Calculated properties

monoclinic Co4Pd3 [C2/m]; SevenNet-l3i5 (machine-learned potential); isotropic shear modulus μ (Hill approximation): 58.09 GPa; VRH-averaged elastic modulus E: 155.9 GPa; Poisson's ratio (Hill): 0.342
orthorhombic ordered HgS0.2Te0.8 [Imm2]; PET-OMAD-S (machine-learned potential); isotropic shear modulus μ (Hill approximation): 12.58 GPa; VRH-averaged elastic modulus E: 34.31 GPa; Poisson's ratio (Hill): 0.364; vL (polycrystal): 2.730 km/s; aggregate shear-wave velocity VS: 1.263 km/s; θD^el: 132.7 K
orthorhombic K2NiAs2 [Cmcm]; r²SCAN; isotropic shear modulus μ (Hill approximation): 13.94 GPa; VRH-averaged elastic modulus E: 35.14 GPa; Poisson's ratio (Hill): 0.261; vL (polycrystal): 3.454 km/s; aggregate shear-wave velocity VS: 1.966 km/s; θD^el: 218.5 K
diamond cubic Si [Fd-3m]; GGA-PBEsol; isotropic shear modulus μ (Hill approximation): 61.60 GPa; VRH-averaged elastic modulus E: 151.6 GPa; elastic constant C11: 156.4 GPa; elastic constant C12: 62.42 GPa; elastic constant C44: 73.84 GPa; Poisson's ratio (Hill): 0.231; vs expt.: shear modulus 64.1 GPa, Young's modulus 165 GPa (bulk), C11 166 GPa (diamond, single crystal, pure), C12 63.9 GPa (cubic, single crystal, 298 K), C44 79.56 GPa (cubic, single crystal), Poisson's ratio 0.22 (diamond, single crystal)
orthorhombic BaPbO3; DFT-LDA; isotropic shear modulus μ (Hill approximation): 33.39 GPa; VRH-averaged elastic modulus E: 91.59 GPa; Poisson's ratio (Hill): 0.371; vL (polycrystal): 4.424 km/s; aggregate shear-wave velocity VS: 2.000 km/s; θD^el: 268.6 K; vs expt.: BaPbO3 (phase not stated): Debye temperature 166 K (oxygen-deficient, n-type)
rhombohedral ordered AlP0.75As0.25 [R3m]; SevenNet-l3i5 (machine-learned potential); isotropic shear modulus μ (Hill approximation): 38.82 GPa; VRH-averaged elastic modulus E: 100.6 GPa; elastic constant C11: 144.7 GPa; elastic constant C12: 57.62 GPa; elastic constant C13: 45.32 GPa; elastic constant C33: 151.6 GPa
orthorhombic ordered GaP0.5As0.5 [Pmn2_1]; GGA-PBEsol; isotropic shear modulus μ (Hill approximation): 48.03 GPa; VRH-averaged elastic modulus E: 119.2 GPa; Poisson's ratio (Hill): 0.241; theoretical Vickers hardness (Hv, empirical model): 7.252 GPa; vL (polycrystal): 5.431 km/s; aggregate shear-wave velocity VS: 3.172 km/s
monoclinic Cd3HgSe3S [Pm]; PET-MAD-S 1.6+D3(BJ) (machine-learned potential); isotropic shear modulus μ (Hill approximation): 13.61 GPa; VRH-averaged elastic modulus E: 37.61 GPa; ω_max(Γ) of the simulation cell: 264.3 cm^-1; E_mix (ref. Cd3HgSe4 and Cd3HgS4, both Pm): -1.357 meV/atom
monoclinic In5GaAl4As2Sb8 [C2]; PET-OMAD-S (machine-learned potential); isotropic shear modulus μ (Hill approximation): 23.08 GPa; VRH-averaged elastic modulus E: 59.56 GPa; ω_max(Γ) of the simulation cell: 319.4 cm^-1; E_mix (ref. Ga3Al2AsSb4 and In3Al2AsSb4, both Imm2): 3.013 meV/atom; Poisson's ratio (Hill): 0.290; theoretical Vickers hardness (Hv, empirical model): 3.485 GPa
SnGeSi2O8 [P1]; SevenNet-l3i5+D3(BJ) (machine-learned potential); isotropic shear modulus μ (Hill approximation): 16.33 GPa; VRH-averaged elastic modulus E: 39.20 GPa; ω_max(Γ) of the simulation cell: 1109 cm^-1; E_mix (ref. GeSiO4 and SnSiO4, both C2): -5.600 meV/atom; Poisson's ratio (Hill): 0.200; vL (polycrystal): 3.707 km/s
Sr4Hf4Pb4BiAs [P1]; PET-OMAD-S (machine-learned potential); isotropic shear modulus μ (Hill approximation): 21.82 GPa; VRH-averaged elastic modulus E: 56.82 GPa; ω_max(Γ) of the simulation cell: 205.2 cm^-1; E_mix (ref. Sr2Hf2Pb2Bi and Sr2Hf2Pb2As, both Cc): -9.217 meV/atom; Poisson's ratio (Hill): 0.302; vL (polycrystal): 2.893 km/s
zinc-blende Si0.5Ge0.5; GGA-PBE; isotropic shear modulus μ (Hill approximation): 56.19 GPa; VRH-averaged elastic modulus E: 134.3 GPa; elastic constant C11: 130.5 GPa; elastic constant C12: 45.08 GPa; elastic constant C44: 67.49 GPa; Poisson's ratio (Hill): 0.196
rhombohedral ZnGeN2 [R3m]; GGA-PBE; isotropic shear modulus μ (Hill approximation): 74.01 GPa; VRH-averaged elastic modulus E: 189.7 GPa; elastic constant C11: 259.9 GPa; elastic constant C12: 107.5 GPa; elastic constant C13: 69.40 GPa; elastic constant C33: 288.7 GPa
orthorhombic TiSnF8 [Cmmm]; PET-MAD-S 1.6+D3(BJ) (machine-learned potential); isotropic shear modulus μ (Hill approximation): 41.77 GPa; VRH-averaged elastic modulus E: 98.31 GPa; ω_max(Γ) of the simulation cell: 705.3 cm^-1; Poisson's ratio (Hill): 0.177
orthorhombic Y2CN3Br [Cmmm]; MACE-MPA-0 (machine-learned potential); isotropic shear modulus μ (Hill approximation): 28.07 GPa; VRH-averaged elastic modulus E: 76.25 GPa
Al3InGa2Sb6 [P1]; PET-OMAD-S (machine-learned potential); isotropic shear modulus μ (Hill approximation): 24.83 GPa; VRH-averaged elastic modulus E: 63.70 GPa; ω_max(Γ) of the simulation cell: 306.5 cm^-1; E_mix (ref. In2GaSb3 and Al2GaSb3, both Cc): 2.412 meV/atom; Poisson's ratio (Hill): 0.282; theoretical Vickers hardness (Hv, empirical model): 3.750 GPa
InGaAl2P4 [R3m]; PBE+D3(BJ); isotropic shear modulus μ (Hill approximation): 43.66 GPa; VRH-averaged elastic modulus E: 110.9 GPa; elastic constant C11: 147.1 GPa; elastic constant C12: 50.82 GPa; elastic constant C13: 42.00 GPa; elastic constant C33: 160.6 GPa
zinc-blende GaP [F-43m]; PBE+D3; isotropic shear modulus μ (Hill approximation): 50.29 GPa; VRH-averaged elastic modulus E: 124.2 GPa; elastic constant C11: 125.1 GPa; elastic constant C12: 54.73 GPa; elastic constant C44: 63.91 GPa; Poisson's ratio (Hill): 0.235; vs expt.: shear modulus 56.5 GPa, Young's modulus 139 GPa (polycrystal, 298 K), C11 140.5 GPa (298 K), C12 62.5 GPa (cubic, single crystal), C44 70.47 GPa (single crystal, 300 K), Poisson's ratio 0.244 (isotropic average of measured elastic constants)
trigonal TaNb2Cr3N6 [P31m]; PET-OMat-S (machine-learned potential); isotropic shear modulus μ (Hill approximation): 38.83 GPa; VRH-averaged elastic modulus E: 109.3 GPa; ω_max(Γ) of the simulation cell: 569.2 cm^-1; E_mix (ref. NbCrN2 and TaCrN2, both P3m1): -4.267 meV/atom; Poisson's ratio (Hill): 0.407; vL (polycrystal): 5.956 km/s
rhombohedral ErTlSeTe [R3m]; MACE-MPA-0 (machine-learned potential); isotropic shear modulus μ (Hill approximation): 19.90 GPa; VRH-averaged elastic modulus E: 49.88 GPa; elastic constant C11: 62.64 GPa; elastic constant C12: 16.08 GPa; elastic constant C13: 22.18 GPa; elastic constant C33: 56.98 GPa
orthorhombic Hg2ZnTe3 [Imm2]; PBEsol+D3; isotropic shear modulus μ (Hill approximation): 17.99 GPa; VRH-averaged elastic modulus E: 48.89 GPa; Poisson's ratio (Hill): 0.359; vL (polycrystal): 3.264 km/s; aggregate shear-wave velocity VS: 1.533 km/s; θD^el: 164.1 K
hexagonal TaHfCo3Ga [P-6m2]; MACE-MPA-0 (machine-learned potential); isotropic shear modulus μ (Hill approximation): 55.42 GPa; VRH-averaged elastic modulus E: 151.0 GPa; elastic constant C11: 298.0 GPa; elastic constant C12: 121.8 GPa; elastic constant C13: 139.8 GPa; elastic constant C33: 249.8 GPa
Cs3KF4 [Pm-3m]; PET-MAD-S 1.6 (machine-learned potential); isotropic shear modulus μ (Hill approximation): 11.99 GPa; VRH-averaged elastic modulus E: 31.11 GPa; ω_max(Γ) of the simulation cell: 169.1 cm^-1; Poisson's ratio (Hill): 0.297; vL (polycrystal): 3.156 km/s; aggregate shear-wave velocity VS: 1.696 km/s
monoclinic TiWO4 [Pc]; PET-OMat-S (machine-learned potential); isotropic shear modulus μ (Hill approximation): 77.31 GPa; VRH-averaged elastic modulus E: 199.6 GPa; ω_max(Γ) of the simulation cell: 742.5 cm^-1; Poisson's ratio (Hill): 0.291; vL (polycrystal): 5.930 km/s; aggregate shear-wave velocity VS: 3.220 km/s
monoclinic MgZn5Al4N8 [C2]; PET-OMAD-S+D3(BJ) (machine-learned potential); isotropic shear modulus μ (Hill approximation): 33.32 GPa; VRH-averaged elastic modulus E: 86.45 GPa; ω_max(Γ) of the simulation cell: 766.9 cm^-1; Poisson's ratio (Hill): 0.297; vL (polycrystal): 5.130 km/s; aggregate shear-wave velocity VS: 2.755 km/s
tetragonal ordered Zn0.5Cd0.5S [P-4m2]; r2SCAN+D3(BJ); isotropic shear modulus μ (Hill approximation): 23.82 GPa; VRH-averaged elastic modulus E: 64.37 GPa; E_mix (ref. CdS and ZnS, both F-43m): 18.62 meV/atom; Poisson's ratio (Hill): 0.351; vL (polycrystal): 4.756 km/s; aggregate shear-wave velocity VS: 2.278 km/s
ZrTiSe2S2 [Cmmm]; MACE-MPA-0 (machine-learned potential); isotropic shear modulus μ (Hill approximation): 31.23 GPa; VRH-averaged elastic modulus E: 82.13 GPa; ω_max(Γ) of the simulation cell: 326.4 cm^-1
cubic LuN [Fm-3m]; DFT-LDA (remark: doubtful); isotropic shear modulus μ (Hill approximation): 162.3 GPa; VRH-averaged elastic modulus E: 386.7 GPa; elastic constant C11: 448.4 GPa; elastic constant C12: 88.65 GPa; elastic constant C44: 151.6 GPa; Poisson's ratio (Hill): 0.191
rock-salt NaCl [Fm-3m]; DFT-LDA; isotropic shear modulus μ (Hill approximation): 17.98 GPa; VRH-averaged elastic modulus E: 45.40 GPa; elastic constant C11: 69.96 GPa; elastic constant C12: 12.75 GPa; elastic constant C44: 13.06 GPa; Poisson's ratio (Hill): 0.262; vs expt.: shear modulus 14.69 GPa (rock salt, 297 K, Hill average from single-crystal constants, resonance), Young's modulus 40.1 GPa, C11 48.7 GPa (halite, single crystal), C12 12.6 GPa (single crystal, 300 K, adiabatic, ultrasonic), C44 12.7 GPa (rock-salt, single crystal, bending and twisting rods), Poisson's ratio 0.25 (cubic, polycrystal, 293 K)
trigonal PbSbAsO6 [P312]; GGA-PBE; isotropic shear modulus μ (Hill approximation): 46.02 GPa; VRH-averaged elastic modulus E: 119.7 GPa; ω_max(Γ) of the simulation cell: 639.6 cm^-1; Poisson's ratio (Hill): 0.300; vL (polycrystal): 5.062 km/s; aggregate shear-wave velocity VS: 2.705 km/s
rhombohedral CoCuSi4 [R-3m]; PET-OMat-S (machine-learned potential); isotropic shear modulus μ (Hill approximation): 38.07 GPa; VRH-averaged elastic modulus E: 104.2 GPa; elastic constant C11: 186.3 GPa; elastic constant C12: 114.4 GPa; elastic constant C13: 101.9 GPa; elastic constant C33: 179.6 GPa
rhombohedral ordered Sc0.5In0.5N [R-3m]; MACE-MPA-0+D3(BJ) (machine-learned potential); isotropic shear modulus μ (Hill approximation): 109.7 GPa; VRH-averaged elastic modulus E: 273.4 GPa; elastic constant C11: 358.8 GPa; elastic constant C12: 113.4 GPa; elastic constant C13: 88.75 GPa; elastic constant C33: 321.9 GPa